DFT results

TiVS₂ (space group P3̄m1, trigonal)
functional: r²SCAN
density ρ: 4.36 g/cm³
energy of cohesion: 5.22 eV atom⁻¹

CaBeGe (space group P4/nmm, tetragonal)
functional: r²SCAN
shear modulus μ: 48.2 GPa
Young's modulus of elasticity: 115 GPa

LiSc₃Al₃Si₂ (space group P6̄2m, hexagonal)
functional: r²SCAN
volume per atom: 17.1 Å^3/atom

RbLiF2 (space group C2/c)
functional: r2SCAN0
volume per atom: 15.3 Å^3/atom
measured: volume = 15.92 Å³/atom (diffraction)

Gd2S3-type Sc2O3 (space group Pnma)
functional: GGA-PBE
calculated minimum vertical gap between the valence and conduction bands: 2.02 eV
measured: Sc2O3 (bixbyite, Ia-3): band gap = 6.3 eV

LaZnSn (space group P6₃/mmc, hexagonal)
functional: r²SCAN
density ρ: 6.77 g/cm³
energy relative to the most stable decomposition products: 45 meV per atom
energy of cohesion: 3.61 eV atom⁻¹
Fermi-level density of states: 0.66 per eV per atom

HgSi₂O₅ (space group Cmm2, orthorhombic)
functional: r2SCANh
E_f: -2.24 eV atom⁻¹

RbCu₂F₇ (space group Cmmm, orthorhombic)
functional: r²SCAN
volume per atom: 13.6 Å^3/atom

PBr3 (space group Pnma)
functional: r2SCAN+D4
E_f: -0.40 eV atom⁻¹

Rb2In3 (space group I4/mmm)
functional: r²SCAN
E_f: -0.27 eV atom⁻¹

NaP (space group P2₁/c, monoclinic)
functional: r²SCAN
volume per atom: 20.7 Å^3/atom
measured: NaP (P212121): volume = 21.60 Å³/atom (diffraction)

Li₂TiO₃ (space group C2/m, monoclinic)
functional: HSE06
calculated minimum vertical gap between the valence and conduction bands: 4.78 eV

LaEuAs (space group I4/mmm)
functional: r²SCAN
max. atomic moment: 6.89 μB
magnetization: 1.01 T
Fermi-level spin polarization magnitude: 24 %
lowest energy among non-FM spin configurations, referenced to FM: 4.9 meV per magnetic atom

KAgF₃ (space group Pm3̄m, cubic)
functional: r²SCAN
E_f: -2.04 eV atom⁻¹

Ti₂TaS₆ (space group P3̄1m, trigonal)
functional: r2SCAN+rVV10
volume per atom: 19.4 Å^3/atom

B4C (space group Cm)
functional: diffusion Monte Carlo on cohesion (with LDA's fixed nodes)
diffusion Monte Carlo cohesive energy: 6.47 eV atom⁻¹
measured: B4C (rhombohedral, R-3m): cohesive energy = 6.36 eV per atom (atomization energy from thermochemical data at 298 K)

BaFe4O7 (space group P1)
functional: r2SCAN+U
calculated minimum vertical gap between the valence and conduction bands: 2.25 eV

NdAc₃Fe₄O₁₂ (space group P4₂/mmc, tetragonal)
functional: r2SCAN+U
remark: 4f moments left out
max. atomic moment: 3.90 μB
magnetization: 0.00 T
lowest energy among non-FM spin configurations, referenced to FM: -270.8 meV per magnetic atom

tetrarooseveltite (BiAsO₄)
functional: r2SCANh
volume per atom: 12.6 Å^3/atom
measured: volume = 12.58 Å³/atom (diffraction)

UFe₂SiC (space group Cmcm, orthorhombic)
functional: the Hubbard-I limit (on PBEsol, with multiplets scaled as the lanthanides' are)
Hubbard-I f-ion valence: 4
valence-band-to-f charge-transfer energy in the Hubbard-I approximation: 0.9 eV

KAuF4 (space group I4/mcm)
functional: QSGW
smallest direct gap from quasiparticle self-consistent GW: 8.66 eV

c-BN, compare: structure
functional: GGA-PBEsol
volume V from the PBE functional revised for solids (PBEsol): 5.86 Å^3/atom
E_form at the PBEsol level: -1.348 eV atom⁻¹
measured: volume = 5.91 Å³/atom (diffraction), formation enthalpy = -266.1 kJ/mol (cubic (c-BN), 298 K)

Na₂Os₂O₉ (space group R3̄, rhombohedral)
functional: r²SCAN
density ρ: 4.89 g/cm³
energy of cohesion: 4.55 eV atom⁻¹

Be₂Al₂Se₅ (space group C2, monoclinic)
functional: r2SCAN+rVV10
volume per atom: 21.0 Å^3/atom

chalcopyrite AgAlSe₂
functional: r2SCAN+D4
E_f: -0.72 eV atom⁻¹

CdC₂O₄ (space group I4₁/amd, tetragonal)
functional: r2SCAN+rVV10
magnetization M: 0.00 μB/atom

K₄FeCrS₄ (space group I222, orthorhombic)
functional: r²SCAN
max. atomic moment: 3.34 μB
magnetization: 0.00 T
lowest energy among non-FM spin configurations, referenced to FM: -427 meV per magnetic atom

RhPt₂ (space group Pnma, orthorhombic)
functional: r²SCAN
density ρ: 18.36 g/cm³
energy relative to the most stable decomposition products: 18 meV per atom
energy of cohesion: 5.61 eV atom⁻¹
Fermi-level density of states: 1.41 per eV per atom

Mn4AsBr5 (space group C2/m)
functional: HSE06+D3
calculated minimum vertical gap between the valence and conduction bands: 2.69 eV
density ρ: 4.92 g/cm³

FeRuSb (space group F4̄3m, cubic)
functional: r²SCAN
magnetization M: 1.00 μB/atom

NaCo₂InS₄ (space group P3̄m1, trigonal)
functional: r²SCAN
E_f: -0.76 eV atom⁻¹

Cu₂GaBS₄ (space group I4̄, tetragonal)
functional: r²SCAN
E_f: -0.57 eV atom⁻¹